{"formula": "BaFe12O19", "sg": "P63/mmc", "experiment": "a = 5.876, c = 23.17 Å (magnetoplumbite (M-type), 298 K)", "xc": "revPBE", "lattice constant a [Å]": 5.929, "lattice constant c [Å]": 23.522}
{"formula": "cesium hexafluorohafnate", "sg": "P3̄m1", "experiment": "a = 6.39, c = 5 Å (hexagonal, powder, X-ray diffraction card)", "xc": "DFT-PBE", "lattice constant a [Å]": 6.501, "lattice constant c [Å]": 5.178}
{"formula": "CrB-type nickel monoboride", "experiment": "a = 2.93 Å (oC8, on the paper's own axes)", "xc": "r²SCAN-L", "lattice constant a [Å]": 2.960, "lattice constant b [Å]": 7.330, "lattice constant c [Å]": 2.967}
{"formula": "TaPt3", "sg": "P21/m", "xc": "DFT-r2SCAN", "lattice constant a [Å]": 4.892, "lattice constant b [Å]": 5.560, "cell angle β [degrees]": 100.61}
{"formula": "Ag₇AsS₆", "sg": "P2₁3", "experiment": "a = 10.475 Å (diffraction)", "xc": "revPBE+D3", "lattice constant a [Å]": 10.284}
{"formula": "tetragonal CsAuBr₃ perovskite", "experiment": "a = 7.759, c = 11.308 Å (tetragonal distorted perovskite, powder X-ray diffraction)", "xc": "revPBE+D3", "lattice constant a [Å]": 7.783, "lattice constant c [Å]": 11.468}
{"formula": "forsterite (Mg2SiO4)", "sg": "Pnma", "experiment": "a = 10.208, b = 5.985, c = 4.753 Å (295 K, diffraction, on the paper's own axes)", "xc": "DFT-r2SCAN", "lattice constant a [Å]": 10.190, "lattice constant b [Å]": 5.981, "lattice constant c [Å]": 4.751}
{"formula": "alunite (KAl₃(SO₄)₂(OH)₆)", "experiment": "a = 6.96, c = 17.35 Å (alunite)", "xc": "optB88-vdW", "lattice constant a [Å]": 7.026, "lattice constant c [Å]": 17.183}